* NbReS2Se2 [R3m], +2% biaxial strain in the (0001) plane: PBE+D3(BJ) calculated band gap 0.0 eV
* WTeO6 [No. 99]: SevenNet-l3i5 (machine-learned potential) bulk modulus 161 GPa
* Ti3NO3 [No. 166]: MACE-MPA-0 (machine-learned potential) (remark: without LO-TO splitting) highest zone-center phonon frequency 584 cm-1
* BaMnSbBi [I4/mmm]: PBE (remark: without LO-TO splitting) highest zone-center phonon frequency 189 cm-1
* sulvanite Cu3VS4 [No. 215]: r2SCAN mean electronic relative permittivity 7.034, long-wavelength refractive index (mean over directions) 2.652, birefringence (extraordinary less ordinary index) 0.000
* rock-salt InN [Fm-3m]: SevenNet-l3i5 (machine-learned potential) shear modulus (Hill average) 84.31 GPa, Young's modulus (Hill average) 213.8 GPa, elastic constant C11 252.4 GPa, elastic constant C12 104.2 GPa, elastic constant C44 91.89 GPa
* wurtzite AlSb, +1.5% shear strain between [11-20] and [0001]: AM05 energy relative to the unstrained cell 0.478 meV/atom, shear stress 0.347 GPa
* Y3Sc3AlN7 [No. 160]: PBE density 5.016 g/cm³, mean distance to the nearest neighbour 2.293 Å, lattice constant a 3.286 Å, lattice constant c 55.93 Å, mean distance from the Al site to its 6 nearest neighbours 2.202 Å
* InS, free-standing 2D crystal, +1.5% uniaxial strain along a shortest lattice vector: PBEsol electron affinity 4.5 eV
* MnZnS2 [No. 8]: PBEsol mean distance from the S site to its 4 nearest neighbours 2.333 Å
* Sn2GeSi [No. 115], -1.5% biaxial strain in the (001) plane: LDA (remark: doubtful: the k-mesh, or the interpolation on it, may be too coarse; without LO-TO splitting) highest zone-center phonon frequency 342 cm-1
* HgZrO2Se [P4/mmm]: MACE-MPA-0 (machine-learned potential) (remark: without LO-TO splitting) highest zone-center phonon frequency 478 cm-1
* GaAlAs2 [No. 156], +3.6% biaxial strain in the (0001) plane: LAK calculated band gap 1.1 eV
* CdZnSe2 [P3m1], on the lattice of CdZnS2: PBEsol mean distance to the nearest neighbour 2.385 Å, mean distance from the Se site to its 4 nearest neighbours 2.430 Å
* cubic perovskite RbZnF3, +1.5% biaxial strain in the (111) plane: r²SCAN+D3(BJ) volume 14 Å³/atom; vs observed: unstrained RbZnF3 (P63/mmc): volume 14.50 Å³/atom (diffraction)
* Ti2CSi [No. 166]: PBEsol density of states within about 0.2 eV of the Fermi level 0.461 states/eV per atom, mean Fermi velocity 4.079 10⁵ m/s
* Zr2Si3C5 [No. 160]: MACE-MPA-0 (machine-learned potential) volume 13 Å³/atom
* SiGe3O8 [No. 71], +3% biaxial strain in the (001) plane, other dimensions held: HSE06@PBE calculated smallest direct gap 3.239 eV
* InSc2BN4 [No. 8], +1.5% biaxial strain in the (010) plane, other dimensions held: PBEsol mean distance to the nearest neighbour 1.843 Å, shortest distance from Sc to its first shell of neighbours 2.030 Å, longest distance from Sc to its first shell of neighbours 2.405 Å
* MgZn5O6 [Cm], +1.2% uniaxial strain along [100]: PBE mean electron effective mass 0.19 m_e
* CoPtAl2 [No. 123]: PET-OMat-S (machine-learned potential) lowest optical phonon at the zone centre (negative if imaginary) 120.6 cm⁻¹
* In2GaP2As [No. 156]: PBEsol elastic constant C44 29.31 GPa, Poisson's ratio (Hill average) 0.283, Vickers hardness (empirical estimate) 5.037 GPa, longitudinal speed of sound in a polycrystal 4.732 km/s, transverse speed of sound in a polycrystal 2.602 km/s, elastic Debye temperature 297.3 K
* ReMo3S8 [No. 187]: GFN1-xTB (tight binding) (remark: doubtful: it relaxed to a cell whose proportions differ from the given one's by over 8%) bulk modulus 53 GPa
* BaTiNi2Sb2 [No. 160]: PBEsol lattice constant a 4.260 Å, lattice constant c 25.15 Å, density 6.883 g/cm³, mean distance to the nearest neighbour 2.551 Å, shortest distance from Ni to its first shell of neighbours 2.255 Å, longest distance from Ni to its first shell of neighbours 2.606 Å
* WTiS3Se [No. 156]: PBE+D3(BJ) formation energy -1.0 eV/atom
* BiAl3O6 [No. 146]: MACE-MPA-0 (machine-learned potential) lowest optical phonon at the zone centre (negative if imaginary) 123.6 cm⁻¹
* ice VIII (H2O), -0.5% biaxial strain in the (001) plane: PBE+D3(BJ) static dielectric constant 4; vs observed: unstrained H2O (ice, P63/mmc): static permittivity 97.5 (253 K)
* Pt4GeSi3 [Pmc21], +1% uniaxial strain along [010]: r2SCAN (remark: doubtful: the average over energy may be far from the value at the Fermi level itself, and can even change the other way) density of states within about 0.4 eV of the Fermi level 0.240 states/eV per atom
* Cu5FBr4 [I4/mmm]: PBE volume 20 Å³/atom
* TiPt4Al [F-43m]: EAM (force field) volume 16 Å³/atom
* Nb6BiSb [No. 200]: PBEsol bulk modulus 182 GPa
* W3VS8 [No. 44], -0.5% uniaxial strain along [100]: LDA volume 17 Å³/atom